PBE run on Pb4PtO6 (R-3c) finished: volume = 17.1 Å³/atom
r2SCAN run on TaCo (Pm-3m) finished: volume = 14.6 Å³/atom
PET-OMAD-S (machine-learned potential) run on ordered In0.75Ga0.25As (R3m), uniaxial strain ε = +2.4% along [0001] finished: volume = 27.3 Å³/atom
MACE-MPA-0 (machine-learned potential) run on V2InC (P63/mmc), uniaxial strain ε = -1.5% along [1-100] finished: volume = 13.4 Å³/atom
PBE run on AgBiGe2P4 (I-4), +1% biaxial strain in the (001) plane finished: volume = 24.1 Å³/atom
PBE run on Cd2ZnS2Se (P3m1) finished: volume = 25.2 Å³/atom
MACE-MPA-0 (machine-learned potential) run on MoAg (Cmmm) finished: volume = 16.6 Å³/atom
PET-OMAD-S (machine-learned potential) run on GaSc2N3 (P3m1) finished: volume = 13.1 Å³/atom
PET-OMat-S (machine-learned potential) run on InCoTeSe (P3m1) finished: volume = 23.3 Å³/atom
MACE-MPA-0 (machine-learned potential) run on MgGeSn2O6 (R3) finished: volume = 12.7 Å³/atom
PET-MAD-S 1.6 (machine-learned potential) run on Cs3TiF7 (P4/mbm) finished: volume = 20.2 Å³/atom [measured: volume 20.60 Å³/atom (diffraction)]
PET-OMat-S (machine-learned potential) run on GeSi5 (P3m1), +2.25% biaxial strain in the (0001) plane finished: volume = 21.7 Å³/atom
r2SCAN run on ordered In0.5Al0.5Sb (P3m1) finished: volume = 32.3 Å³/atom
PBE run on Nb2Si2CGe3 (Amm2) finished: volume = 19.3 Å³/atom
PBE+D3 run on ordered Al0.75In0.25As (P-43m), uniaxial strain ε = +1% along [110] finished: volume = 24.5 Å³/atom
PET-OMAD-S (machine-learned potential) run on InGa3B2P6 (P-4m2) finished: volume = 17.6 Å³/atom
PET-OMAD-S (machine-learned potential) run on SnAl2 (Immm), 2 GPa finished: volume = 19.3 Å³/atom
PET-OMat-S (machine-learned potential) run on InGaN2 (P3m1), +1% biaxial strain in the (0001) plane finished: volume = 14.1 Å³/atom
PET-MAD-S 1.6+D3(BJ) (machine-learned potential) run on PZT 50/50 (P4mm), (100) plane strained biaxially by -3% finished: volume = 13.0 Å³/atom
LDA run on KMgYN2 (P-4m2), at 2 GPa finished: volume = 19.6 Å³/atom
PBE run on CrVO3 (R3c) finished: volume = 9.8 Å³/atom
PBE run on Ta3W4Ag (Pm), +1% uniaxial strain along [010] finished: volume = 17.1 Å³/atom
PBE+D3(BJ) run on WMoS2Te2 (P3m1), (0001) plane strained biaxially by +0.75% finished: volume = 20.9 Å³/atom
PBEsol run on LiAgS2 (Pnnm) finished: volume = 18.0 Å³/atom
WC run on bromargyrite (silver bromide) finished: volume = 22.9 Å³/atom [measured: volume 24.04 Å³/atom (diffraction)]
PBEsol run on zinc aluminate (I4/mmm) finished: volume = 10.4 Å³/atom [measured: ZnAl2O4 (Fd-3m): volume 9.46 Å³/atom (diffraction)]
MACE-MPA-0 (machine-learned potential) run on KLaZr2O6 (P4/mmm) finished: volume = 14.5 Å³/atom
MACE-MPA-0 (machine-learned potential) run on NaLaZr2O6 (Fm-3m) finished: volume = 14.4 Å³/atom
MACE-MPA-0+D3(BJ) (machine-learned potential) run on Ti2N2O (Cmc21) finished: volume = 16.0 Å³/atom
PBE run on Ba2Sb2O5 (P21/c), (001) plane strained biaxially by +2% finished: volume = 19.0 Å³/atom
PBE run on RuNiGe4 (R-3m), (11-20) plane strained biaxially by +2% finished: volume = 17.0 Å³/atom
PBE run on double perovskite Ba2CoMoO6 finished: volume = 13.4 Å³/atom [measured: volume 13.22 Å³/atom (diffraction)]